First-principles data

At the GGA-PBE level, tetragonal AgAuHgSiS$_4$ [I$\bar{4}$, #82] (remark: doubtful) shows a hole mass (harmonic mean over directions) of 0.206 m_e.

According to HSEsol, monoclinic VSnAs$_2$Cl$_2$ [P2/m, #10] has a calculated band gap of 0.00 eV.

At the r2SCAN+D3(BJ)-ATM level, rhombohedral hafnium zirconium titanium oxide (Hf$_2$ZrTiO$_8$) [R3m, #160] (at a pressure of 8 GPa) shows a mean electron mass of 2.53 electron masses.

According to SCAN, a sheet of WMoSe4 has an ionization potential of 5.37 eV.

At the GGA-PBE level, rhombohedral In$_2$NAs [R3m, #160] shows a density of states within about 0.2 eV of the Fermi level of 0.195 states/eV per atom and a mean Fermi velocity of 3.693 10⁵ m/s.

At the TPSS level, YNi4B [P6/mmm] shows a density of states within about 0.4 eV of the Fermi level of 0.567 states/eV per atom.

According to PBE+D3, rhombohedral ordered Ga$_{0.5}$Al$_{1.5}$O$_3$ [R32, #155] (R32 site ordering, fraction of unlike pairs = 50%) (remark: doubtful: it includes the strain energy of another functional's geometry) has an energy of formation of -2.76 eV per atom.

At the GGA-PBEsol level, orthorhombic hafnium(IV) oxide (HfO$_2$) [Pca2$_1$, #29] (remark: doubtful: it includes the strain energy of another functional's geometry) shows an energy of formation of -3.54 eV per atom. In experiments on HfO2 (phase not stated), the formation enthalpy is -1113.7 kJ/mol, or -3.8476 eV/atom.

At the GGA-PBEsol level, orthorhombic Zr$_3$Ag$_3$Hg$_2$ intermetallic [Pmm2, #25] (at a pressure of 2 GPa) shows a longest distance from Ag to its first shell of neighbours of 3.081 Å and a change in volume of -1.803 %.

According to HSE06, R-phase bismuth iron oxide (at a pressure of 8 GPa) has a net moment of 0.00 μB per atom. Measurements on BiFeO3 (perovskite) find a saturation moment per atom of 0.01 μB (in a saturating field, 5 K, weak ferromagnetism of canted antiferromagnet, epitaxial film, SQUID magnetometry).

At the GGA-PBE level, AlB2-type HfB2 [P6/mmm] shows a density of states within about 0.2 eV of the Fermi level of 0.100 states/eV per atom, a shear modulus (Hill average) of 242.9 GPa, a Young's modulus (Hill average) of 550.2 GPa, an elastic constant C11 of 596.2 GPa, an elastic constant C12 of 66.87 GPa and an elastic constant C13 of 119.8 GPa. When HfB2 (P6/mmm) is measured, the shear modulus is 223 GPa (ceramic) and the Young's modulus is 497 GPa (polycrystal).

According to MACE-MPA-0 (machine-learned potential), cubic cesium hexaiodotellurate(IV) (Cs$_2$TeI$_6$) [Fm$\bar{3}$m, #225] has an energy of formation of -1.00 eV per atom.